crystal	space group	theory	remark	result	lab value
inverse spinel iron orthotitanate	Imma	vdW-DF3-opt2	-	V/N 10.5 Å³ per atom	Fe2TiO4 (Fd-3m): volume 11.14 Å³/atom (diffraction)
gallium niobium sulfide (GaNb₄S₈)	F4̄3m	PBE	-	net spin moment 0.00 Bohr magnetons per atom	-
antimony telluroiodide (SbTeI)	C2/m	rVV10	-	E_form -0.22 eV/atom	formation enthalpy -55.9 kJ/mol (at 298 K, by electromotive force measurements)
rutile chromium dioxide	-	PBE	-	V/N 9.6 Å³ per atom	volume 9.50 Å³/atom (diffraction)
niobium nitride (NbN)	Fm3̄m	PBE	-	V/N 10.8 Å³ per atom	volume 10.47 Å³/atom (diffraction)
α-bismuth niobate	-	HSE06	-	high-frequency dielectric constant 5.06	-
intermetallic GdPt₂	Fd3̄m	revPBE+D3	-	V/N 18.2 Å³ per atom	volume 18.54 Å³/atom (diffraction)
ytterbium telluride (YbTe)	Fm3̄m	r²SCAN+rVV10	without LO-TO splitting	highest optical phonon frequency at Γ 123 cm⁻¹	zone-centre TO phonon 98 cm⁻¹ (IR)
bixbyite In2O3	Ia-3	r2SCAN	-	V/N 13.1 Å³ per atom	volume 12.94 Å³/atom (diffraction)
antifluorite magnesium stannide	-	r²SCAN+D3	-	elastic tensor component C33 91.7 GPa; elastic tensor component C44 41.9 GPa; elastic tensor component C66 41.9 GPa	C44 36.6 GPa (300 K)
Magnéli phase tetratitanium heptoxide	-	vdW-DF2	-	Ti spin moment 0.32 Bohr magnetons	-
Co2FeGa	Fm-3m	r2SCAN	-	E_form -0.25 eV/atom	formation enthalpy -103 kJ/mol (give or take 0.027, at 298 K, by direct synthesis calorimetry)
AgI₂O₈V	Pccn	LDA	-	V/N 12.7 Å³ per atom	-
intermetallic PtHg₂	P4/mmm	optB86b-vdW	-	longitudinal elastic wave velocity 3.02 km s⁻¹; transverse speed of sound 1.38 km s⁻¹; Debye temperature 160 K	Debye temperature 167 K (tetragonal, from two-phase Hg63Pt37 sample, Mössbauer recoil-free fraction)
wurtzite cadmium sulphide	-	PET-OMAD, harmonic, on a structure that the potential relaxed and DFT didn't	without LO-TO splitting	highest optical phonon frequency at Γ 294 cm⁻¹	CdS (F-43m): highest zone-centre phonon 246 cm⁻¹ (film, 4.1 nm, 100 K, in situ resonant Raman)
CaC2-type LuC2	I4/mmm	MS2	-	E_form -0.16 eV/atom	formation enthalpy -117 kJ/mol (298 K)
titanium indium carbide (Ti₂InC)	P6₃/mmc	PBEsol	without LO-TO splitting	highest optical phonon frequency at Γ 651 cm⁻¹	-
L21 Ru₂SiTi	-	PBE0	-	unit-cell edge length a 5.936 Å	a = 5.96 Å (L2_1, powder, XRD Rietveld refinement)
mullite-type Bi₂Fe₄O₉	-	rVV10	-	Fe spin moment 3.44 Bohr magnetons; O spin moment 0.32 Bohr magnetons	ordered moment 3.52 μB (single crystal, for Fe, 15 K, single-crystal neutron diffraction)
skutterudite iridium triantimonide	-	vdW-DF-cx	-	V/N 25.1 Å³ per atom	volume 24.76 Å³/atom (diffraction)
beta-sodium ferrite	-	RPBE	in its own antiferromagnetic order	net spin moment 0.00 Bohr magnetons per atom	NaFeO2 (R-3m): saturation moment per atom 1.25 μB (in a saturating field, pulsed-field magnetization to 25 T)
Heusler GaNi₂Ti	Fm3̄m	PET-OMATPES (a learned potential that was trained on r²SCAN), at its own relaxed structure and not DFT's	-	E_form -0.55 eV/atom	formation enthalpy -170 kJ/mol (298 K, direct reaction calorimetry)
orthorhombic silicon disulfide	-	optB88-vdW	-	theoretical bandgap 2.58 eV	-
iron(II) oxide (FeO)	Fm3̄m	RPBE	-	V/N 10.1 Å³ per atom	volume 10.12 Å³/atom (298 K, diffraction)
manganese distannide (MnSn₂)	I4/mcm	r²SCANh	in its own antiferromagnetic order	net spin moment 0.00 Bohr magnetons per atom	-
A-type praseodymium(III) oxide	P3̄m1	rVV10	-	E_form -3.49 eV/atom	formation enthalpy -1810 kJ/mol (powder, 298 K, solution calorimetry)
α-manganese(II) sulfate	-	PBEsol	-	E_form -1.45 eV/atom	formation enthalpy -1.8371 eV/atom (298 K, calorimetry)
intermetallic IrSn₂	Fm3̄m	r2SCAN	-	E_coh 4.85 eV/atom	-
cobalt diphosphide (CoP₂)	P2₁/c	HSEsol	-	theoretical smallest direct gap 0.63 eV	band gap 0.34 eV (powder, temperature dependence of resistivity)
Li2In2GeS6	Cc	HSE06+D3	-	unit-cell edge length a 12.052 Å; unit-cell edge length b 6.936 Å; cell length c 12.030 Å; interaxial angle β 110.62 degrees	a = 12.165, b = 7.084, c = 12.131 Å (single crystal, 296 K, single-crystal diffraction, on the paper's own axes)
barium yttrium indium selenide (Ba₂YInSe₅)	Cmc2₁	r2SCAN	-	theoretical smallest direct gap 1.64 eV	band gap 2.31 eV (powder, diffuse reflectance)
strontium indate (SrIn₂O₄)	Pnma	optB86b-vdW	-	E_form -2.16 eV/atom	-